Computed values

Within PET-OMat-S (machine-learned potential), monoclinic Si₄GeCSn₂ (Pm, No. 6) (remark: without LO-TO splitting) is found to have a highest phonon wavenumber at q = 0 (without LO–TO splitting) of 617 1/cm.
CuRuSeTe (R3m) was studied in PET-OMat-S (machine-learned potential) (remark: without LO-TO splitting), where its highest phonon wavenumber at q = 0 (without LO–TO splitting) equals 173 1/cm.
trigonal ordered In₀.₅Ga₀.₅Sb (P3m1, No. 156) (applied [112̄0]–[11̄00] shear of +3%) was studied in DFT-LDA (remark: without LO-TO splitting), where its highest phonon wavenumber at q = 0 (without LO–TO splitting) equals 215 1/cm.
As measured, HgTe (zinc blende, F-43m) has a highest zone-centre phonon of 116 cm⁻¹ (film, 1.5 K, resonant Raman scattering). coloradoite (HgTe) (-0.8% uniaxial strain parallel to [110]) was studied in DFT (PBE) (remark: without LO-TO splitting), where its highest phonon wavenumber at q = 0 (without LO–TO splitting) equals 98 1/cm.
trigonal MgCd₂O₃ (P3̄m1, No. 164) (+2% biaxial (0001) strain at constant perpendicular cell length) was studied in MACE-MPA-0 (machine-learned potential) (remark: without LO-TO splitting), where its highest phonon wavenumber at q = 0 (without LO–TO splitting) equals 470 1/cm.
Experiment gives unstrained KBr (rock-salt, Fm-3m) a zone-centre TO phonon of 113 cm⁻¹ (single crystal, from assignment of second-order Raman spectra). Within DFT (PBEsol), cubic KBr (Fm3̄m, No. 225) (in the unit cell of KCl) (remark: without LO-TO splitting) is found to have a highest phonon wavenumber at q = 0 (without LO–TO splitting) of 154 1/cm.
monoclinic ordered MgSn₀.₅Ge₀.₅N₂ (Pc, No. 7) was studied in PET-OMat-S (machine-learned potential) (remark: without LO-TO splitting), where its highest phonon wavenumber at q = 0 (without LO–TO splitting) equals 691 1/cm.
A sheet of ZrSSe was studied in DFT (PBE) (remark: without LO-TO splitting), where its highest phonon wavenumber at q = 0 (without LO–TO splitting) equals 313 1/cm.
Within CHGNet 0.3.0 (machine-learned potential), rhombohedral Na₂Ni₃SbO₈ (R3̄m, No. 166) (remark: without LO-TO splitting) is found to have a highest phonon wavenumber at q = 0 (without LO–TO splitting) of 584 1/cm.
Within DFT (PBEsol), cubic HfPb (Pm3̄m, No. 221) (remark: without LO-TO splitting) is found to have a highest phonon wavenumber at q = 0 (without LO–TO splitting) of 118 1/cm.
cubic HfNiGe (F4̄3m, No. 216) was studied in r2SCAN meta-GGA (remark: without LO-TO splitting), where its highest phonon wavenumber at q = 0 (without LO–TO splitting) equals 248 1/cm.
cubic TiCr₃N₄ (Pm3̄m, No. 221) was studied in PET-OMat-S (machine-learned potential) (remark: without LO-TO splitting), where its highest phonon wavenumber at q = 0 (without LO–TO splitting) equals 524 1/cm.